Computed values

## monoclinic MgIn2SnAs4 (C2)
r²SCAN results
mean atomic volume: 28.0 Å^3/atom

## orthorhombic LiSr2AgP2 (Amm2)
r²SCAN results
mean atomic volume: 22.8 Å^3/atom

## trigonal Pu2O2S (P-3m1), +2.4% uniaxial strain along [0001]
HSE12s results
mean atomic volume: 18.5 Å^3/atom
measured: unstrained Pu2O2S (P-3m1): volume 18.13 Å³/atom (diffraction)

## tetragonal CuScS2 (I-42d)
PET-OMAD-S (machine-learned potential) results
mean atomic volume: 20.2 Å^3/atom
measured: CuScS2 (P3m1): volume 18.40 Å³/atom (diffraction)

## HgAsSb (P3m1), +1% biaxial strain in the (0001) plane
SevenNet-0+D3(BJ) (machine-learned potential) results
mean atomic volume: 24.7 Å^3/atom

## RbMgCrBr6 (P312)
HSE06 results
mean atomic volume: 34.1 Å^3/atom

## cubic Rb2NaNF6 (Fm-3m)
PBEsol results
mean atomic volume: 13.6 Å^3/atom

## hexagonal LiYbCd (P-6m2), -1.5% uniaxial strain along [11-20]
SevenNet-l3i5 (machine-learned potential) results
mean atomic volume: 25.9 Å^3/atom